Calculated properties

[GGA-PBE] KPb2 (space group Fd-3m, no. 227) (remark: doubtful): N(E) within ~0.2 eV of EF = 0.830 states/eV per atom
[PBE+D3(BJ)] NbWMoS6 (space group Cm), +2% biaxial strain in the (100) plane: N(E) within ~0.2 eV of EF = 0.330 states/eV per atom, strain energy = 5.223 meV per atom, mean in-plane stress σ∥ (positive = tensile) = 2.402 GPa
[AM05] Pd (palladium), (001) biaxial strain, ε = -1%: N(E) within ~0.2 eV of EF = 2.168 states/eV per atom, average Fermi velocity = 2.883 10⁵ m/s
[GGA-PBEsol] CoAg2Cu (space group Ama2, no. 40), uniaxial ε_[010] = +2%, ε⊥ = 0: N(E) within ~0.2 eV of EF = 0.757 states/eV per atom, spin polarization P close to the Fermi level = -56.99 %, max. atomic spin moment ms = 1.590 μB, strain energy = 2.741 meV per atom, tension-positive uniaxial stress = 3.084 GPa
[GGA-PBEsol] BaMn2Sb2 (space group I4/mmm, no. 139), +2.4% [110] uniaxial strain (remark: not the ground state): N(E) within ~0.2 eV of EF = 0.875 states/eV per atom, spin polarization P close to the Fermi level = -44.03 %, max. atomic spin moment ms = 3.402 μB, strain energy = 2.143 meV per atom, tension-positive uniaxial stress = 1.167 GPa; vs expt.: unstrained BaMn2Sb2 (tetragonal ThCr2Si2-type, I4/mmm): ordered moment = 3.83 μB (single crystal, for Mn, 6 K, single-crystal neutron diffraction)
[SCAN] InAl (space group Pm-3m, no. 221), same cell size and shape as InSn: N(E) within ~0.2 eV of EF = 0.489 states/eV per atom, average Fermi velocity = 13.86 10⁵ m/s
[r²SCAN] Mo2GeSi3 (space group Amm2), +1.6% uniaxial strain along [100]: N(E) within ~0.2 eV of EF = 0.073 states/eV per atom, strain energy = 4.484 meV per atom, tension-positive uniaxial stress = 6.474 GPa
[LDA+SOC] HfSiTe (space group P4/nmm), +3% uniaxial strain along [110] (remark: doubtful): N(E) within ~0.2 eV of EF = 0.124 states/eV per atom
[r²SCAN] PbGe (space group R-3m, no. 166): N(E) within ~0.2 eV of EF = 0.428 states/eV per atom
[revPBE] CaRuO3 (space group I4/mcm): N(E) within ~0.2 eV of EF = 0.714 states/eV per atom, spin polarization P close to the Fermi level = -32.66 %, max. atomic spin moment ms = 0.287 μB
[MS2] CeLaFe2Si2 (space group P4mm) (remark: doubtful): N(E) within ~0.2 eV of EF = 0.671 states/eV per atom
[r²SCAN] CrNbCSi (space group R3m), -0.8% biaxial strain in the (0001) plane: N(E) within ~0.2 eV of EF = 0.414 states/eV per atom, average Fermi velocity = 4.640 10⁵ m/s, spin polarization P close to the Fermi level = -12.99 %, max. atomic spin moment ms = 2.056 μB